DFT results

Mn<sub>2</sub>NbHf [#225], (110) face, 6.5 Å film by DFT-PBEsol → surface formation energy 2.63 J m-2
Ni<sub>2</sub>MgO<sub>4</sub> [#63], neutral missing Ni atom, 42-atom cell by DFT-r2SCAN → mean radial displacement of the defect's first coordination shell (positive outward) 0.150 Å, largest displacement magnitude among host-lattice atoms 0.264 Å
β-ZnP2 [P21/c], Cd substituting for Zn (site 1 of 2), 1 in 8 by DFT-r2SCAN → unit-cell edge length a 8.879 Å, b lattice parameter 7.347 Å, unit-cell edge length c 7.578 Å, ⟨d<sub>NN</sub>⟩ (dopant site, 4-fold coordination) 2.478 Å, ΔV/V (per-atom volumes) 2.493 %
Ga5AlAsSb5 [Pm], neutral F interstitial, 24-atom cell, from the pure elements by DFT-PBEsol (remark: doubtful: a reported test of magnetic order or of stability may not show what is said of it) → formation enthalpy -2.30 eV
Mg6Y2Zr [P6/mmm] by WC → mean density of states in a window of roughly ±0.2 eV centred on E<sub>F</sub> 0.899 states/eV per atom, shear modulus (VRH average) 28.80 GPa, E<sub>VRH</sub> 71.78 GPa, elastic tensor component C<sub>11</sub> 104.4 GPa, elastic tensor component C<sub>12</sub> 23.49 GPa, elastic tensor component C<sub>13</sub> 23.48 GPa
MnCr<sub>2</sub>V [#139], (100) face, 10.0 Å film by DFT-PBEsol → mean density of states in a window of roughly ±0.2 eV centred on E<sub>F</sub> 0.985 states/eV per atom
ZrHf<sub>2</sub>Ba<sub>3</sub>P<sub>6</sub> [#12] by DFT-PBEsol → isotropic aggregate V<sub>P</sub> 4.742 km/s, polycrystalline shear wave velocity 2.716 km/s, elastic Debye temperature θ<sub>D</sub> 313.1 K
Nb<sub>7</sub>TaC<sub>4</sub> [#2], far pair by r²SCAN+SOC (remark: doubtful: it includes the strain energy of another functional's geometry) → E<sub>int</sub> of the pair (< 0 for attraction) 0.000 eV
wolframite-type MgWO4 [P2/c], (001) surface, 9.9 Å film by DFT (LDA) → electron affinity χ 4.36 eV
VLaO<sub>4</sub> [#88], (001) face, 8.9 Å film by DFT (LDA) → electron affinity χ 4.16 eV
NbAlO<sub>4</sub> [#109] by DFT-r2SCAN → calculated band gap 2.60 eV
La2Se3 [P21/m], (110) surface, 11.3 Å film by DFT-r2SCAN → ionisation energy 5.73 eV
SnRu<sub>6</sub>Hf<sub>5</sub> [#71], neutral B at an interstitial site, 24-atom cell, from the pure elements by BEEF-vdW (remark: doubtful: it includes the strain energy of another functional's geometry) → formation enthalpy 2.04 eV
Al<sub>2</sub>Te<sub>3</sub> [#9], (010) face, 12.7 Å film by DFT-PBEsol → ionisation energy 5.12 eV
Cd4SSe2Te [Pma2], In substituting for Cd (next to 1 S, 1 Se and 2 Te), 1 in 16 by DFT-HSE06 → calculated largest energy gap near the Fermi level 1.121 eV, calculated HOMO-LUMO gap 0.000 eV
indium gallium aluminum arsenide In₄GaAlAs₆ [Pm], neutral interstitial hydrogen (Hᵢ), 24 atoms per supercell by DFT-r2SCAN → calculated largest energy gap near the Fermi level 0.259 eV, calculated HOMO-LUMO gap 0.000 eV
Zr2In3 [P4/m] by PET-OMat-S (machine-learned potential) → elastic tensor component C<sub>44</sub> 64.87 GPa, maximum zone-centre phonon frequency ω<sub>max</sub> of the modelled cell 185.7 cm-1, Hill-averaged Poisson ratio 0.257, isotropic aggregate V<sub>P</sub> 4.361 km/s, polycrystalline shear wave velocity 2.496 km/s, elastic Debye temperature θ<sub>D</sub> 292.7 K
Sc<sub>5</sub>Si<sub>3</sub> [#193], W on the Sc site (15-fold site), 1 in 30 by DFT-PBEsol → substitution energy 1.60 eV
Hg<sub>3</sub>STe<sub>2</sub> [#44], (100) face, 11.2 Å film by PET-OMat-S (machine-learned potential) → surface formation energy 0.10 J m-2
In<sub>6</sub>Rh [#123], Zn on the In site (site 1 of 3), 8.33% Zn by r²SCAN+SOC → mean density of states in a window of roughly ±0.4 eV centred on E<sub>F</sub> 0.381 states/eV per atom
alpha-PbO2-type SnO<sub>2</sub> [#60] by r²SCAN+D3(BJ)-ATM → E<sub>form</sub> -1.90 eV atom⁻¹ [measured: SnO2 (tetragonal, P42/mnm): formation enthalpy -580.7 kJ/mol (298 K)]
BiNi<sub>2</sub>LaSb [#129], (100) face, 9.1 Å film by MS-PBEl → E<sub>vac</sub> − E<sub>F</sub> 3.83 eV
Al<sub>4</sub>CuNiRu<sub>2</sub> [#8], Co on the Ni site, 1 in 4 by DFT-PBEsol → substitution energy 0.19 eV
CaBi2F8, (100) film, about 8 Å thick (on the ordered crystal's own axes) by HISS → calculated smallest valence-to-conduction band gap at the same k-point 6.307 eV
Ba2UMnS6 [Fm-3m] by PBEsol+SOC → magnetic moment 0.48 μ_B/atom
W<sub>2</sub>InScO<sub>8</sub> [#164] by r²SCAN+rVV10 → E<sub>form</sub> -2.46 eV atom⁻¹
Pt3Al [Pm-3m] by DFT-HSE06 (remark: doubtful: it includes the strain energy of another functional's geometry) → E<sub>form</sub> -0.84 eV atom⁻¹ [measured: Pt3Al (P4/mbm): formation enthalpy -280 kJ/mol (quoted from the de Boer 1988 and Pretorius 1991 compilations)]
AlCoFe [#156], neutral missing Co atom (14-fold site), 36-atom cell, from the pure elements by SevenNet-0 (machine-learned potential) → formation enthalpy 1.34 eV
Hf3BSe3 [P21/m], neutral Se vacancy (5-fold site), 28-atom cell by DFT-r2SCAN → mean density of states in a window of roughly ±0.4 eV centred on E<sub>F</sub> 0.293 states/eV per atom
ZnCaAsH [#166], (11-20) face, 6.1 Å film by HISS (remark: doubtful: it includes the strain energy of another functional's geometry) → surface formation energy 0.74 J m-2
Ir<sub>2</sub>YP<sub>2</sub> [#129], (100) face, 4.1 Å film by DFT-PBEsol → surface formation energy 1.57 J m-2
CrCoP<sub>2</sub> [#11], Fe on the Co site, 25% Fe by DFT-HSE06 → mean density of states in a window of roughly ±0.4 eV centred on E<sub>F</sub> 0.379 states/eV per atom